Simulation summary

Si2CGe (space group R3m), (11-20) facet, thickness t = 7.1 Å; PW91; density of states N(E) averaged over approximately EF ± 0.2 eV 0.205 states/eV per atom
ε-indium monoselenide, two-dimensional structure, 2-layer stack; LDA; calculated minimum direct energy gap 0.981 eV [experiment: InSe (P-6m2): optical gap 1.9 eV (film, 2 layers, 300 K, photoluminescence)]
Ba4ZrTi3O12 (space group Im-3m); rigid-ion Morse (force field) (remark: doubtful: the cell and its end members may not have kept one structure); BaTiO3–BaZrO3 mixing energy (Pm-3m endmembers as reference) -3.559 meV atom⁻¹
rock-salt ZrN (space group Fm-3m), neutral N interstitial, 32-atom cell, Zr-rich; r²SCAN (remark: doubtful); E_form 6.59 eV